DFT results

Within PBE, Mg2PtPd (Fm-3m) (+1% uniaxial strain along [111]) is found to have a calculated energy band gap of 0.00 eV.
Experiment gives unstrained CsI (Pm-3m) a band gap of 6.4 eV (host lattice of activated phosphor). Within HSE06@PBE, rock-salt CsI (+1% biaxial strain in the (111) plane) is found to have a calculated energy band gap of 4.91 eV.
Experimentally, SnSSe (alloy, P-3m1) has a band gap of 1.59 eV (nanostructure, diffuse reflectance). SnSSe (P6₃mc, No. 186) was studied in GW (G0W0 from PBE), where its calculated energy band gap equals 1.17 eV.
As measured, CdCr2S4 (Fd-3m) has an optical gap of 1.6 eV (spinel, 300 K, approximate). Within HSE06, spinel CdCr2S4 (Fd-3m) is found to have a calculated energy band gap of 1.82 eV.
Within LDA, LiCu₂Zn (P4/mmm, No. 123) is found to have a calculated energy band gap of 0.00 eV.
In₂GaAl₃N₆ (P31c, No. 159) was studied in PBE, where its calculated energy band gap equals 1.42 eV.
RbAgBrI (R3m, No. 160) was studied in MS2, where its calculated energy band gap equals 2.49 eV.
As measured, Si3N4 (Fd-3m) has a band gap of 5.05 eV (γ, spinel, direct). cubic Si₃N₄ was studied in PBE0@PBE, where its calculated energy band gap equals 5.44 eV.
Within rVV10, Mn2SSe (P4mm) is found to have a calculated energy band gap of 0.52 eV.
TiPt₂Se₆ (P3̄m1, No. 164) (-2.4% biaxial strain in the (0001) plane) was studied in PBE+D3(BJ), where its calculated energy band gap equals 0.00 eV.
Within HSE06@PBE, Ga₂AlP₃ (Imm2, No. 44) is found to have a calculated energy band gap of 2.33 eV.
Nb₂VN₃ (P6̄m2, No. 187) (+3.6% biaxial strain in the (0001) plane, other dimensions held) was studied in r²SCAN, where its calculated energy band gap equals 0.00 eV.
As measured, Mg2Sn (Fm-3m) at ambient pressure has a band gap of 0.35 eV (an indirect gap, extrapolated to 0 K). Within LDA, antifluorite Mg₂Sn (at 1 GPa) is found to have a calculated energy band gap of 0.00 eV.
When MgZnO2 (alloy, P63mc) is measured, the band gap is 4.5 eV (film). MgZnO2 (P3m1) (+1.5% biaxial strain in the (0001) plane, other dimensions held) was studied in HSE06@PBE, where its calculated energy band gap equals 3.49 eV.
An ultrathin sheet of Sn₂Ge₂P₂IBr (-1.5% biaxial strain in its plane) was studied in PW91, where its calculated energy band gap equals 0.82 eV.
Within TPSS, NbAlC₂ (P4/mmm, No. 123) (on the lattice of HfAlC2) is found to have a calculated energy band gap of 0.00 eV.